* Co6Zn2BN in P4/mmm: DFT (PBE) D_calc 7.980 g/cm³, average nearest-neighbour interatomic distance 2.010 angstrom, lattice constant a 3.757 angstrom, cell length c 7.507 angstrom, average distance from the Co site to its 2 nearest neighbors 1.878 angstrom
* WS2 in Fd-3m: DFT (PBEsol) cell volume per atom 16.8 Å3/atom; vs experiment: WS2 (R3m): volume 17.74 Å³/atom (diffraction)